Task: estimate the HSE06+D3 result for C₅H₅NO₃S (P2₁/c).
Answer: a-axis lattice constant 5.300 Å, b 15.35 Å, cell length c 7.739 Å, theoretical density 1.816 g/cc, nearest-neighbor distance averaged over all atoms 1.192 Å and interaxial angle β in the conventional cell 112.3 deg
Experiment gives C5H5NO3S (P21/c) a = 5.428 Å (single crystal, 298 K, single-crystal X-ray diffraction, on the paper's own axes).

Task: estimate the DFT-r2SCAN result for Nb₃MoCu₂Al₆ (P3m1).
Answer: a-axis lattice constant 5.100 Å, cell length c 7.868 Å, theoretical density 6.218 g/cc, nearest-neighbor distance averaged over all atoms 2.591 Å, minimum first-shell distance around Mo 2.818 Å and maximum first-shell bond length around molybdenum 3.131 Å

Task: estimate the PET-OMAD-S (machine-learned potential) result for In₃AlP₃Bi (Pm).
Answer: average volume per atom 26.7 Å³/atom

Task: estimate the DFT-r2SCAN result for Li₃AgLu₄Te₈ (P3̄m1).
Answer: lowest photon energy hν with α ≥ 10 μm⁻¹ 2.220 eV, reflectance (589 nm) 33.81 %, n(589 nm) 3.753, absorption index k at 589 nm 0.298, n(193 nm) 1.757 and absorption index k at 193 nm 2.112

Task: estimate the DFT-PBEsol result for Ti₆TaAl₅ (Cmmm).
Answer: average volume per atom 16.0 Å³/atom

Task: estimate the DFT-PBEsol result for LaOsAl₄ (Pmma).
Answer: DOS within ~0.4 eV of E_F 0.416 states/eV per atom

Task: estimate the r2SCAN+D3(BJ) result for V₂Pt₃S₄Se₆ (P3m1) (remark: doubtful: it includes the strain energy of another functional's geometry).
Answer: E_form -0.62 eV/atom

Q: What does PET-OMAD-S (machine-learned potential) give for TiZrW₂C₄ (P2/m)?
A: The lowest Γ-point phonon frequency excluding acoustic modes (imaginary reported as negative) is -88.72 1/cm.